{"formula": "monoclinic Zn3Be3TeSe5", "sg": "Cm, No. 8", "xc": "HSE", "atomic volume [Å³/atom]": 21.0}
{"formula": "scheelite-type MoBaO4", "sg": "I41/a, No. 88", "case": "(001) biaxial strain, ε_∥ = +1.5%, ε_⊥ = 0", "measured": "unstrained MoBaO4 (I41/a): highest zone-centre phonon = 892 cm⁻¹ (spontaneous Raman)", "xc": "r²SCAN", "remark": "without LO-TO splitting", "highest phonon wavenumber at q = 0 (without LO–TO splitting) [cm⁻¹]": 900}
{"formula": "orthorhombic LaYO3", "sg": "Pnma", "case": "at 9 GPa", "measured": "LaYO3 (Pnma): static permittivity = 29 (film, La2O3 and Y2O3 combined 1:1)", "xc": "GGA-PBEsol", "static dielectric constant κ": 35.0}
{"formula": "Ba6InGaO10", "sg": "I-42m", "xc": "GGA-PBEsol", "atomic volume [Å³/atom]": 17.2}
{"formula": "monoclinic GaBrI2", "sg": "Cm, No. 8", "xc": "DFT-LDA", "heat of formation [eV atom⁻¹]": -0.88}
{"formula": "tetragonal Zn2K3F7", "sg": "I4/mmm, No. 139", "case": "(100) in-plane biaxial strain of +1.6%", "xc": "SCAN+rVV10", "computed bandgap energy [eV]": 4.65}
{"formula": "rhombohedral SnBa3S4O", "sg": "R3m, No. 160", "xc": "HSE", "frequency of the lowest Γ-point optical mode (negative values denote imaginary frequencies) [cm⁻¹]": 48.83}
{"formula": "Hf2CO", "sg": "I41/amd", "xc": "GGA-PBEsol", "heat of formation [eV atom⁻¹]": -1.79}
{"formula": "hexagonal Cu2Pt3La", "sg": "P6/mmm, No. 191", "xc": "r²SCAN", "remark": "doubtful", "phonon-limited basal-plane resistivity at 300 K [μΩ·cm]": 31.17, "electron-phonon coupling parameter": 0.390, "electron mean free path λ (300 K) [nm]": 7.249}
{"formula": "beta-Co2As2O7", "sg": "C2/m, No. 12", "case": "at 10 GPa", "xc": "mBJ", "maximum spin magnetic moment on a single atom [μB]": 2.815}
{"formula": "Al4NPAs2", "sg": "P-42m", "case": "-1% biaxial strain in the (001) plane", "xc": "r²SCAN", "frequency of the lowest Γ-point optical mode (negative values denote imaginary frequencies) [cm⁻¹]": 117.0}
{"formula": "orthorhombic Pd2B", "sg": "Pnnm, No. 58", "case": "(100) in-plane biaxial strain of -3.6%", "xc": "optB88-vdW", "mean density of states in a window of roughly ±0.2 eV centred on E_F [states/eV per atom]": 0.270, "total energy per atom referenced to zero strain [meV atom⁻¹]": 15.53, "⟨σ_∥⟩ (tension positive) [GPa]": -5.569}